First-principles data

| crystal | space group | system | measured | theory | remark | result |
|---|---|---|---|---|---|---|
| trigonal W4MoCAs4 | P3m1 | - | - | LAK | - | density of states within about 0.2 eV of the Fermi level 0.361 states/eV per atom |
| Bi2Sb2Se3Te3 | Pm | - | - | PBE+D3(BJ) | - | formation energy -0.2 eV per atom |
| beta-bismuth monoiodide | - | +0.5% biaxial strain in the (100) plane | unstrained BiI (C2/m): volume 39.78 Å³/atom (diffraction) | r²SCAN+D3(BJ) | - | volume 41 Å³ per atom |
| rock-salt barium selenide | - | at 1 GPa | BaSe (NaCl structure, Fm-3m) at ambient pressure: smallest direct gap 3.66 eV (2 K, at X) | r2SCAN | - | calculated smallest direct gap 2.515 eV |
| TaVCrC | P-3m1 | - | - | LDA | - | volume 12 Å³ per atom |
| WMoTe2S2 | - | 2D slab | - | PBE+SOC | - | calculated band gap 0.0 eV |
| cubic Cu3GaN | Pm-3m | at 5 GPa | - | r2SCAN | - | volume 12 Å³ per atom |
| tetragonal NaSr2CBr | P4mm | - | - | PBE | - | lattice constant a 5.493 Å; lattice constant c 5.118 Å; density 3.120 g/cm³; mean distance to the nearest neighbour 2.736 Å |
| orthorhombic Hf3SnO8 | Pmm2 | - | - | SCAN | - | calculated smallest direct gap 3.142 eV |
| tetragonal LaIr2Si2 | P4/nmm | +2% uniaxial strain along [001] | - | r2SCAN | doubtful | density of states within about 0.2 eV of the Fermi level 0.578 states/eV per atom |
| rhombohedral Pt3IrAl4 | R3 | - | - | PBEsol | - | density 12.84 g/cm³; mean distance to the nearest neighbour 2.565 Å; lattice constant a 6.883 Å; lattice constant c 8.376 Å; mean distance from the Ir site to its 7 nearest neighbours 2.587 Å |
| tetragonal Sr2RuSnO6 | I4/m | - | - | r2SCAN | - | largest spin moment on one atom 1.500 μB |
| trigonal ZrTiVN3 | P3m1 | -3% biaxial strain in the (11-20) plane | - | PBEsol | - | strain normal to the (11-20) plane 2.538 % |
| ZrHf3Si4 | Pmm2 | - | - | PBE | - | volume 18 Å³ per atom |
| orthorhombic SnSiO4 | C2221 | - | - | PBE | - | lattice constant a 7.432 Å; lattice constant b 7.442 Å; lattice constant c 7.571 Å; density 3.344 g/cm³; mean distance to the nearest neighbour 1.693 Å |
| orthorhombic TiNiAl2 | Pmc21 | +3% biaxial strain in the (100) plane, other dimensions held | - | PBEsol | - | mean distance to the nearest neighbour 2.656 Å; shortest distance from Al to its first shell of neighbours 2.631 Å; longest distance from Al to its first shell of neighbours 3.032 Å |